4H-SiC, (10-10) facet, 8.0-Å-thick slab passivated with hydrogen; PBEsol+D3; EA 2.40 eV
Hg6Si2O7, Zn_{Hg} (site 2 of 2) in a sheet, 16.7% Zn substitution; HSE06@PBE; EA 3.23 eV
rhombohedral Ga2TeSe [R3m], sheet, 2-layer-thick film; r2SCAN (remark: doubtful); EA 3.71 eV
monoclinic W2MoS5Se [Cm], sheet, 1 monolayer; PBE+D3(BJ) (remark: doubtful); EA 4.01 eV
tetragonal HfZrO4 [I41/a], (110) facet, film thickness 7.1 Å; RPBE; EA 1.97 eV
2H-MoTe2, sheet, 1 monolayer; HSE06@PBE; EA 3.32 eV [measured: MoTe2 (P63/mmc): electron affinity = 4.14 eV (film, 5.6 nm, UPS valence edge combined with the Tauc gap)]
trigonal K2TiF6 [P-3m1], (10-10) facet, film thickness 14.8 Å; r2SCAN; EA 2.41 eV
MoSeTe, sheet; PBEsol (remark: doubtful); EA 4.15 eV
Pb5S4Se [Immm], (010) surface, 8.9 Å film; LDA; EA 3.90 eV
trigonal GaAl2Sb3 [P3m1], (11-20) facet, film thickness 6.6 Å; PBE; EA 4.73 eV
Bi5SbTe9, neutral v_{Te} (site 7 of 9) in a sheet, 30-atom supercell; r2SCAN (remark: doubtful); EA 4.26 eV
HfTiO4 [P-421m], (100) surface, 9.4 Å film; LDA; EA 4.95 eV
wurtzite GaAs [P63mc], (11-20) facet, film thickness 10.0 Å; PBEsol; EA 3.93 eV [measured: GaAs (F-43m): electron affinity = 4.07 eV (p-type)]
orthorhombic Sc2AlN3 [Cmc21], (100) facet, film thickness 16.0 Å; PBE; EA 1.34 eV
rhombohedral GeSb2Se2Te2 [R3m], sheet, 1 monolayer; rev-vdW-DF2 (remark: doubtful); EA 4.94 eV
Nb2O5 [Pmmn], (010) surface, 19.3 Å film; HSE06@PBE; EA 3.93 eV [measured: Nb2O5 (phase not stated): electron affinity = 4.25 eV (from conduction band minimum versus vacuum)]
trigonal Pt4O4SeS3 [P3m1], sheet, 1 monolayer; r²SCAN+rVV10 (remark: doubtful); EA 4.27 eV
monoclinic WMoSe3Te [P2/m], sheet, 1 monolayer; HSE06@PBE (remark: doubtful); EA 3.07 eV
trigonal Sr2CaF6 [P-3m1], (11-20) facet, film thickness 5.9 Å; LDA; EA 1.13 eV
Si2N2O [Cmc21], (010) surface, 8.3 Å film; HSE06; EA 3.16 eV
orthorhombic ZnSiN2 [Pna21], (100) facet, film thickness 5.2 Å; PBEsol; EA 3.31 eV
WSSe, neutral Se vacancy (site 3 of 3) in a sheet, 27-atom cell; PBE (remark: doubtful); EA 4.35 eV
GaAlS3 [C2/m], (001) surface, 6.9 Å film; HSE06@PBE; EA 4.48 eV
monoclinic PbCdI4 [P2/m], sheet, 2-layer-thick film; MS2; EA 3.83 eV